Simulation summary

Task: estimate the PBE+D3(BJ) result for Sb2STe2 (space group R3m).
Answer: volume 28.4 Å³ per atom

Q: What does optB88-vdW give for manganese monophosphide (space group P63/mmc) (remark: not the ground state; doubtful)?
A: The volume is 13.0 Å³ per atom.
Experiment gives MnP (Pnma) a volume of 12.34 Å³/atom (diffraction).

Q: What does PBE+D3(BJ) give for NbWSe4 (space group P-6m2) (under biaxial strain of -1.2% in the (0001) plane)?
A: The volume is 20.1 Å³ per atom.

Q: What does DFT-PBE give for Ti3Nb3Al2C4 (space group P3m1)?
A: The volume is 13.1 Å³ per atom.

Task: estimate the DFT-PBEsol result for VCr2Sn (space group Fm-3m) (remark: doubtful).
Answer: volume 14.2 Å³ per atom

Q: What does rSCAN give for Mg3P (space group Pm-3m)?
A: The volume is 18.6 Å³ per atom.

Task: estimate the DFT-PBEsol result for Ge5C3 (space group P3m1).
Answer: volume 14.7 Å³ per atom

Q: What does DFT-PBEsol give for fcc copper?
A: The volume is 11.4 Å³ per atom.
In experiments on Cu (Fm-3m), the volume is 11.50 Å³/atom (diffraction).

Task: estimate the DFT-PBE result for diamond cubic Si (space group Fd-3m).
Answer: volume 20.4 Å³ per atom
When it is measured, the volume is 20.02 Å³/atom (300 K, diffraction).

Task: estimate the DFT (LDA) result for AgCu2Sn (space group P-6m2) (under biaxial strain of +1.6% in the (0001) plane).
Answer: volume 17.2 Å³ per atom

Q: What does MACE-MPA-0 (machine-learned potential) give for Sc6ZnInC2 (space group P4/mmm)?
A: The volume is 18.3 Å³ per atom.

Task: estimate the DFT (LDA) result for AsSbSeTe2 (space group C2/m).
Answer: volume 27.7 Å³ per atom